In6CuNi2Pd in Pm was studied in r2SCAN, where its volume equals 18.6 Å³ per atom.
Pt5FeV2 in P-4m2 was studied in MACE-MPA-0 (machine-learned potential), where its lowest optical phonon at the zone centre (negative if imaginary) equals 80.48 cm⁻¹.
Zr4O4TeS3 in I4mm was studied in LDA, where its mean electron effective mass equals 0.39 electron masses.
Experiment gives unstrained KNbO3 (P4mm) a volume of 12.98 Å³/atom (diffraction). rhombohedral KNbO3 in R3m (-3% biaxial strain in the (11-20) plane) was studied in SCAN+rVV10, where its volume equals 12.4 Å³ per atom.
Within rMS-RPBEl, Cr3Ti4C2N5 in R3m (on the lattice of Hf4Cr3C2N5) is found to have a density of states within about 0.4 eV of the Fermi level of 0.422 states/eV per atom, a spin polarisation near the Fermi level of 24.88 % and a largest spin moment on one atom of 2.847 μB.
FeMnNbSc in P42/mmc (+1.5% biaxial strain in the (001) plane) was studied in r2SCAN, where its calculated band gap equals 0.00 eV.
Pd3Sc2Y in P4/mmm was studied in mTASK, where its density of states within about 0.2 eV of the Fermi level equals 0.540 states/eV per atom.
WZr8 in I4/mmm was studied in r2SCAN, where its density equals 7.592 g/cm³, its mean distance to the nearest neighbour equals 2.969 Å, its lattice constant a equals 10.84 Å, its lattice constant c equals 3.404 Å and its mean distance from the W site to its 8 nearest neighbours equals 2.887 Å.
Al4SiO4 in Cmc21 was studied in PBEsol (remark: doubtful), where its hole mass (harmonic mean over directions) equals 4.092 m_e.
Within HSEsol, 2H delafossite AlCuO2 (+1.5% biaxial strain in the (10-10) plane) is found to have a calculated band gap of 3.27 eV.
Sn2CdPbSe4 in Cccm was studied in PET-MAD-S 1.6 (machine-learned potential), where its bulk modulus equals 52 GPa.
In experiments on C4H3F2N (Pbca) at ambient pressure, the volume is 10.40 Å³/atom (120 K, diffraction). Within LDA, C4H3F2N in Pbca (at 1 GPa) is found to have a volume of 8.8 Å³ per atom.